First-principles data

We ran r2SCAN on ordered Mg$_{0.375}$Zn$_{0.625}$S (space group Pm) (+2% equibiaxial strain in (100)) and found that its cell length a is 6.610 Å, its cell length b is 3.954 Å, its cell length c is 12.93 Å, its density is 3.224 g/cm³, its ⟨d$_{NN}$⟩ is 2.368 Å and its minimum first-shell coordination distance d$_{min}$ of Zn is 2.335 Å.
We ran PBEsol on NbAlN2 (space group P3m1) (at 12 GPa) and found that its cell length a is 3.069 Å, its cell length c is 5.512 Å, its density is 5.464 g/cm³ and its ⟨d$_{NN}$⟩ is 1.908 Å.
We ran PBE on Cd2SSe (space group C2/m) and found that its cell length a is 13.19 Å, its cell length b is 3.967 Å, its cell length c is 6.933 Å, its density is 6.257 g/cm³, its ⟨d$_{NN}$⟩ is 2.685 Å and its ∠(a, c) of the conventional cell is 100.6 deg.
When GeSi$_{3}$C$_{3}$Sn (space group C2) (+1.5% equibiaxial strain in (001)) is calculated with PBEsol, the cell length a is 10.79 Å, the cell length b is 4.861 Å, the cell length c is 9.511 Å, the density is 4.590 g/cm³, the ⟨d$_{NN}$⟩ is 2.000 Å and the minimum first-shell coordination distance d$_{min}$ of Sn is 2.197 Å.
When Pb2SnTiO6 (space group R3m) (-2% biaxial strain in the (0001) plane) is calculated with PBE, the cell length a is 5.627 Å, the cell length c is 14.39 Å, the density is 8.545 g/cm³, the ⟨d$_{NN}$⟩ is 2.084 Å, the minimum first-shell coordination distance d$_{min}$ of O is 1.913 Å and the maximum distance from O to its first-shell neighbors is 2.119 Å.
When Au2CuSn3 (space group Cmc21) (+2% biaxial strain in the (001) plane) is calculated with PBE, the cell length a is 4.421 Å, the cell length b is 23.14 Å, the cell length c is 5.386 Å, the density is 9.808 g/cm³, the ⟨d$_{NN}$⟩ is 2.762 Å and the minimum first-shell coordination distance d$_{min}$ of Au is 2.689 Å.
We ran PBE on K2NiF4-type distrontium ruthenate (-0.8% equibiaxial strain in (001)) and found that its cell length a is 3.851 Å, its cell length c is 12.99 Å, its density is 5.868 g/cm³, its ⟨d$_{NN}$⟩ is 2.131 Å, its minimum first-shell coordination distance d$_{min}$ of Ru is 1.925 Å and its maximum distance from Ru to its first-shell neighbors is 2.107 Å. Measurements on unstrained Sr2RuO4 (K2NiF4 type, I4/mmm) find a = 3.869, c = 12.764 Å and a density of 5.911 g/cm³.
We ran PBE on KCr$_{3}$O$_{8}$ (space group C2/m) (FM spin arrangement) and found that its cell length a is 8.814 Å, its cell length b is 5.471 Å, its cell length c is 7.819 Å, its density is 2.851 g/cm³, its ⟨d$_{NN}$⟩ is 1.779 Å and its ∠(a, c) of the conventional cell is 93.53 deg. Measurements on KCr3O8 (C2/m) find a = 8.572, b = 5.463, c = 7.623 Å (X-ray powder diffraction, on the paper's own axes).
We ran PBEsol on orthorhombic Na₂HgGeO₄ (space group Pmm2) (under 3 GPa pressure) and found that its cell length a is 2.946 Å, its cell length b is 4.266 Å, its cell length c is 7.397 Å, its density is 6.846 g/cm³, its ⟨d$_{NN}$⟩ is 2.081 Å and its minimum first-shell coordination distance d$_{min}$ of Na is 2.147 Å.
We ran PBEsol on BaSi2 (space group P6/mmm) (at 2 GPa) and found that its cell length a is 4.056 Å, its cell length c is 4.929 Å, its density is 4.576 g/cm³, its ⟨d$_{NN}$⟩ is 2.694 Å, its minimum first-shell coordination distance d$_{min}$ of Si is 2.342 Å and its maximum distance from Si to its first-shell neighbors is 2.342 Å. Experimentally, BaSi2 (P6/mmm) at ambient pressure has a = 4.39, c = 4.83 Å (diffraction). Experimentally, BaSi2 (orthorhombic BaSi2 type, Pnma) at ambient pressure has a density of 3.54 g/cm³.
When tetragonal CrMn$_{2}$CSi (space group #140) is calculated with PBE, the cell length a is 5.195 Å and the cell length c is 7.944 Å.
When ferroelectric lithium tantalate (+0.5% equibiaxial strain in (0001)) is calculated with PBE, the cell length a is 5.219 Å, the cell length c is 13.88 Å, the density is 7.175 g/cm³, the ⟨d$_{NN}$⟩ is 1.960 Å, the minimum first-shell coordination distance d$_{min}$ of Li is 2.079 Å and the maximum distance from Li to its first-shell neighbors is 2.320 Å. Experimentally, unstrained LiTaO3 (3m, R3c) has a density of 7.45 g/cm³ (single crystal). Experimentally, unstrained LiTaO3 (ferroelectric R3c) has a = 5.152, c = 13.777 Å (300 K, hexagonal setting, powder XRD).
We ran r2SCAN on ordered ZrTa$_{0.5}$Nb$_{0.5}$Si$_{2}$ (space group P2/m) (-2% equibiaxial strain in (100)) and found that its cell length a is 6.570 Å, its cell length b is 3.636 Å, its cell length c is 6.329 Å, its density is 6.585 g/cm³, its ⟨d$_{NN}$⟩ is 2.593 Å and its minimum first-shell coordination distance d$_{min}$ of Si is 2.569 Å.
We ran r2SCAN on ordered W$_{0.375}$Mo$_{0.625}$N (space group P$\bar{3}$m1) (12 GPa) and found that its cell length a is 2.820 Å, its cell length c is 22.77 Å, its density is 12.11 g/cm³, its ⟨d$_{NN}$⟩ is 2.139 Å, its minimum first-shell coordination distance d$_{min}$ of Mo is 2.126 Å and its maximum distance from Mo to its first-shell neighbors is 2.225 Å.
When La$_{2}$TiVO$_{6}$ (space group P4/mmm) is calculated with PBE, the cell length a is 3.937 Å, the cell length c is 7.857 Å, the density is 6.446 g/cm³ and the ⟨d$_{NN}$⟩ is 2.121 Å.
We ran PBEsol on an isolated sheet of germanium monosulfide (in-plane uniaxial ε = +2.4%, ⊥ shortest lattice translation) and found that its cell length a is 3.688 Å, its ⟨d$_{NN}$⟩ is 2.380 Å, its thickness d from the bottommost to the topmost atom is 2.450 Å, its minimum first-shell coordination distance d$_{min}$ of S is 2.380 Å, its maximum distance from S to its first-shell neighbors is 2.485 Å and its in-plane transverse strain is -1.242 %.